DFT results

orthorhombic tridymite (silicon dioxide) (No. 20), uniaxially strained by +1.5% along [100] by PBEsol+D3 -> cell volume per atom 14 Å^3/atom [measured: unstrained SiO2 (C2221): volume 15.08 Å³/atom (diffraction)]
WMoS2Se2 (No. 187), (0001) in-plane biaxial strain of -1.2% by GFN1-xTB (tight binding) (remark: doubtful: it relaxed to a cell whose proportions differ from the given one's by over 8%) -> cell volume per atom 18 Å^3/atom